Computed values

When the neutral V_Al defect in Sc5Ag4Al (space group P4/mmm) (relative to the pure elements, supercell of 40 atoms) is calculated with PET-MAD-S 1.6 (machine-learned potential), the energy of formation is 1.64 eV.
When 3R-TaS2 (space group R3m) is calculated with r2SCAN+D3(BJ), the average volume per atom is 19.4 Å³/atom. In the lab, TaS2 (Fmm2) shows a volume of 35.06 Å³/atom (diffraction).
When the (100) surface of SrMnRhGe2 (space group I-4m2) (6.2 Å film) is calculated with DFT (PBEsol), the work function φ is 3.69 eV.
We ran r2SCAN meta-GGA on MnAlSi (001) (space group P4/nmm) (film 11.4 angstroms in thickness) (remark: doubtful) and found that its surface energy σ is 1.67 J m-2.
We ran SevenNet-l3i5 (machine-learned potential) on the neutral V_Ru defect in Ti3RuCu2 (space group P4/mmm) (relative to the pure elements, supercell of 24 atoms) and found that its energy of formation is 2.76 eV.
We ran DFT (PBEsol) on the (010) surface of Ge3Si (space group Pmm2) (6.5 Å film, hydrogen-capped) and found that its CBM depth below vacuum is 3.67 eV.
We ran r2SCAN meta-GGA on a neutral Ba-on-Zr antisite (site 2 of 3) in Ba2Zr6O13 (space group C2/m) (42-atom cell) and found that its average DOS within approximately ±0.4 eV of the Fermi level is 0.114 states/eV per atom.
When ordered Hf0.125Ti0.875S (space group P-6m2) is calculated with DFT (PBEsol), the calculated band gap is 0.00 eV.
When PtSi2 (010) (space group Pnnm) (film 12.0 angstroms in thickness) is calculated with HSE06 hybrid DFT, the work function φ is 4.75 eV.
We ran BEEF-vdW on the Ga_Ge defect in ordered RuGe0.25Si0.75 (space group P4/mmm) (1/4 substitution) and found that its average DOS within approximately ±0.4 eV of the Fermi level is 0.187 states/eV per atom.
When body-centered cubic Ag is calculated with DFT (PBEsol), the average DOS within approximately ±0.4 eV of the Fermi level is 0.303 states/eV per atom.
We ran HSE06 hybrid DFT on Ag2CdSnS3Se (space group Cm) and found that its calculated band gap is 1.22 eV.
When HfTiMoNi (space group F-43m) is calculated with r2SCAN meta-GGA, the average DOS within approximately ±0.4 eV of the Fermi level is 0.578 states/eV per atom.
When Fe2Co2PtNi (10-10) (space group P-3m1) (film 10.5 angstroms in thickness) is calculated with r2SCAN meta-GGA, the average DOS within approximately ±0.2 eV of the Fermi level is 0.497 states/eV per atom, the spin polarization near the Fermi level is -41.34 % and the largest atomic spin magnetic moment is 3.194 Bohr magnetons.
We ran HSE06 hybrid DFT on NiAs-type NiPo (remark: doubtful: it includes the strain energy of another functional's geometry) and found that its enthalpy of formation is -0.08 eV atom⁻¹.
When the neutral V_N defect (next to 2 Hf, 1 Ti and 3 Zr) in HfZr4TiN6 (space group Pm) (supercell size: 24 atoms) is calculated with r2SCAN+SOC, the average DOS within approximately ±0.4 eV of the Fermi level is 0.354 states/eV per atom.
When ordered NiBr0.5Cl1.5 (space group P1) is calculated with r2SCAN+rVV10, the energy of mixing ΔE_mix (reference states: NiCl2 and NiBr2, both in space group P21/c) is 3.076 meV/atom.
We ran HSE06 hybrid DFT on InAl2Sb3 (100) (space group C2) (film 20.0 angstroms in thickness) and found that its valence band maximum below the vacuum level is 5.08 eV.
When a (100)-oriented film of Na4InBr5 (~14 Å thick ({310} of the parent cubic lattice), outermost Na replaced by K) is calculated with HISS, the CBM depth below vacuum is 1.15 eV.
We ran N12 on the W_Hf defect in Hf2MoPt (space group P4/mmm) (1/16 substitution) and found that its average DOS within approximately ±0.4 eV of the Fermi level is 0.665 states/eV per atom.
We ran HSE06 hybrid DFT on Ti2ZnSn (100) (space group I4/mmm) (film 6.0 angstroms in thickness) and found that its calculated band gap is 0.00 eV.
We ran r2SCAN meta-GGA on Sc5GeS4 (001) (space group I4/m) (film 10.4 angstroms in thickness) and found that its work function φ is 3.07 eV.
We ran HSE06+D3(BJ) on an atomically thin sheet of Hf3SSe2Te3 (space group R3) (1L) and found that its calculated minimum direct band gap is 1.316 eV.
When Hf2AlN MAX phase (10-10) (film 13.7 angstroms in thickness) is calculated with DFT (PBEsol), the average DOS within approximately ±0.2 eV of the Fermi level is 0.541 states/eV per atom.
We ran r2SCAN meta-GGA on a neutral Sr vacancy in SrZr2Pt2 (space group I4/mmm) (25-atom cell, from the pure elements) and found that its energy of formation is 2.52 eV.
We ran HSE06 hybrid DFT on W4Mn (100) (space group I4/m) (film 3.4 angstroms in thickness) and found that its work function φ is 3.90 eV.
When a (0001)-oriented film of RuIr2Co2 (thickness: approx. 10 Å, indexing: ordered cell) is calculated with PBEsol+SOC, the average DOS within approximately ±0.2 eV of the Fermi level is 1.487 states/eV per atom, the largest atomic spin magnetic moment is 1.195 Bohr magnetons and the largest magnitude of the atomic orbital moment μ_L is 0.067 Bohr magnetons.
We ran HSE06+D3(BJ) on a sheet of NbCoTe2 (space group Cmce) (1 layer) (remark: doubtful: it includes the strain energy of another functional's geometry) and found that its enthalpy of formation is -0.12 eV atom⁻¹.
When Y2Ge3 (001) (space group Immm) (film 12.5 angstroms in thickness) is calculated with DFT (PBEsol), the surface energy σ is 1.86 J m-2.
We ran HSE06 hybrid DFT on the Cu_Rh defect (8-fold site) in Sc3Rh4Ga (space group R-3m) (1/16 substitution) and found that its average DOS within approximately ±0.4 eV of the Fermi level is 0.283 states/eV per atom.
We ran HSE06 hybrid DFT on a neutral Sr interstitial in SrRh6GeAs3 (space group P-6m2) (33-atom cell, from the pure elements) (remark: doubtful: it includes the strain energy of another functional's geometry) and found that its energy of formation is 6.66 eV.
When ordered Cd0.6Zn0.4S (100) (space group Imm2) (film 5.9 angstroms in thickness) is calculated with HSE06 hybrid DFT, the calculated band gap is 2.94 eV.